First-principles data

Calculations on the neutral Ta vacancy (V_Ta) (site 5 of 7) in orthorhombic Ta13Mo3 (space group Amm2) (calculated in a cell of 32 atoms) with HSE12s yield a density of states within about 0.4 eV of the Fermi energy of 0.927 states/eV per atom. With r²SCAN, we obtain for the neutral Zr vacancy (V_Zr) in trigonal Y3Zr2N4 (space group P-3m1) (calculated in a cell of 36 atoms) an average outward breathing displacement of the defect's nearest neighbours of 0.168 angstrom and a maximum host-atom displacement of 0.199 angstrom. With GGA-PBEsol, we obtain for a (10-10)-oriented trigonal TaWN surface (space group P31m) (4.5 Å thick film) a work function φ of 3.97 eV. With SevenNet-l3i5 (machine-learned potential), we obtain for rhombohedral CaMg3O8 (space group R-3) a polycrystalline shear wave velocity of 4.198 km/s and a Debye temperature ΘD from the average sound velocity of 633.8 K. With vdW-DF-cx, we obtain for the neutral Ge vacancy (V_Ge) (site 1 of 3) in hexagonal SiGe (space group P6_3mc) (36-atom host supercell, Ge-rich regime) (remark: doubtful: it includes the strain energy of another functional's geometry) an E_f of 2.76 eV. With PET-OMat-S (machine-learned potential), we obtain for monoclinic Rh4AlGa3Ge2 (space group Cm) an enthalpy of formation of -0.53 eV atom⁻¹. Calculations on trigonal Ru10CuRh5Pt4 (space group P3m1) (dopants far apart) with SG4 yield a density of states within about 0.4 eV of the Fermi energy of 1.141 states/eV per atom. With HISS, we obtain for a slab model of the (100) surface of InGa3 (~8 Å thick ({110} of the parent tetragonal lattice)) a density of states within about 0.2 eV of the Fermi energy of 0.307 states/eV per atom. With DFT-LDA, we obtain for the (110) surface of MoRh2Zn (space group P4/mmm) (3.9 Å film) (remark: doubtful: it includes the strain energy of another functional's geometry) a surface formation energy of 2.72 J m⁻². Calculations on the neutral Cd vacancy (V_Cd) (next to 2 Se and 2 Te) in orthorhombic Cd6SSe2Te3 (space group C222) (24-atom supercell, referenced to the pure elements) with HSE (remark: doubtful: it includes the strain energy of another functional's geometry) yield an E_f of 2.97 eV. With MS0, we obtain for In replacing Si (In_Si) (site 1 of 2) in trigonal HfWSi2C4 (space group P3m1) (1 in every 8 substituted) (remark: doubtful: it includes the strain energy of another functional's geometry) a substitution energy E_sub of 2.83 eV. Calculations on CoRhSb4 (space group Pc) with PET-OMat-S (machine-learned potential) yield a G_Hill of 54.47 GPa, an E_VRH of 138.6 GPa, a highest Gamma-point phonon wavenumber of the calculated cell of 240.1 cm^-1, an energy of mixing ΔE_mix (reference states: RhSb2 and CoSb2, both in space group P21/c) of 8.073 meV atom⁻¹, a Poisson's ratio (Hill) of 0.272 and a longitudinal sound speed in the polycrystalline material of 4.562 km/s. Calculations on NaLiTeF6 (space group P312) with DFT-LDA yield a mh* (harmonic average over directions) of 1.666 mₑ. With r²SCAN, we obtain for Pb replacing Ta (Pb_Ta) in trigonal TaSi2 (space group P3_212) (1 in every 9 substituted) an a-axis length of 4.800 angstrom, a unit-cell parameter c of 6.727 angstrom, an avg. dopant–NN distance (10 neighbors) of 2.875 angstrom and a volumetric strain based on volume per atom of 3.983 %. Calculations on cubic BaW4O12 (space group Im-3m) with GAM yield a density of states within about 0.4 eV of the Fermi energy of 0.174 states/eV per atom. Calculations on the (010) surface of Ti2VSi3 (space group Amm2) (3.7 Å film) with r²SCAN (remark: doubtful) yield a work function φ of 4.45 eV. Calculations on tetragonal CePdAl3 (space group I4mm) with PET-OMat-S (machine-learned potential) yield a C44 of 46.00 GPa, a Poisson's ratio (Hill) of 0.291, a longitudinal sound speed in the polycrystalline material of 5.078 km/s, a polycrystalline shear wave velocity of 2.758 km/s and a Debye temperature ΘD from the average sound velocity of 338.7 K. With HSE06+D3(BJ), we obtain for vanadium replacing W in orthorhombic WMoS4 (space group Amm2) (doped with 25% vanadium) a calculated widest DOS gap near the Fermi level EF of 1.084 eV and a calculated HOMO-LUMO gap of 0.000 eV. Experimentally, undoped WMoS4 (alloy, P63/mmc) has a band gap of 1.4 eV (photoluminescence at ambient conditions). Calculations on hexagonal WGe2 (space group P6_222) with optB88-vdW yield a volume per atom of 15.8 A^3/atom. Calculations on a sheet of WReSe4 (space group Pmmn) (3 layers) with DFT-LDA yield a work function φ of 4.39 eV. With MS-PBEl, we obtain for a (110)-oriented tetragonal Ca2LaY surface (space group P4mm) (7.9 Å thick film) a work function φ of 2.70 eV. Calculations on tetragonal SrCuBi (space group P4/nmm) with GGA-PBEsol yield a density of states within about 0.4 eV of the Fermi energy of 0.182 states/eV per atom, a G_Hill of 23.42 GPa, an E_VRH of 59.67 GPa, a C11 of 80.13 GPa, a C12 of 24.20 GPa and a C13 of 29.27 GPa. Calculations on Lu substituting for Y in YIr2GaSi (space group P4/nmm) (1 in 8) with r2SCAN+SOC yield a substitution energy E_sub of 0.17 eV. With DD-PBE0, we obtain for tetragonal FrTl2Cl3 (space group I4/mmm) a calculated widest DOS gap near the Fermi level EF of 5.239 eV and a calculated HOMO-LUMO gap of 5.239 eV. With GGA-PBEsol, we obtain for tetragonal Ti2Ag2Cu2AlGa (space group P-4m2) a volume per atom of 14.7 A^3/atom. Calculations on a (110)-oriented B19 WIr surface (10.5 Å thick film) with GGA-PBEsol yield a density of states within about 0.2 eV of the Fermi energy of 0.822 states/eV per atom. Calculations on orthorhombic Ca2SnS2O2 (space group Pbam) with GAM (remark: doubtful: it includes the strain energy of another functional's geometry) yield an enthalpy of formation of -1.49 eV atom⁻¹. With r²SCAN, we obtain for the neutral La vacancy (V_La) in tetragonal La2AlSi2 (space group P4/mbm) (calculated in a cell of 30 atoms) an average outward breathing displacement of the defect's nearest neighbours of -0.035 angstrom and a maximum host-atom displacement of 0.103 angstrom. Calculations on Sn replacing Mg (Sn_Mg) in MgO (1 in every 16 substituted) with GGA-PBEsol yield a substitution energy E_sub of 6.06 eV. Calculations on orthorhombic In4P3As (space group I2_12_12_1) with GFN1-xTB (tight binding) yield a G_Hill of 22.62 GPa, an E_VRH of 60.65 GPa, a Poisson's ratio (Hill) of 0.341 and an empirically estimated Vickers hardness of 3.416 GPa. Calculations on a (010)-oriented orthorhombic CdGeN2 surface (space group Pna2_1) (6.9 Å thick film) with HSE yield a conduction band minimum below the vacuum level of 4.13 eV. Calculations on the neutral Hf self-interstitial (Hf_i) in hexagonal Hf5Pt3 (space group P6_3/mcm) (calculated in a cell of 32 atoms) with r²SCAN yield a density of states within about 0.4 eV of the Fermi energy of 0.826 states/eV per atom.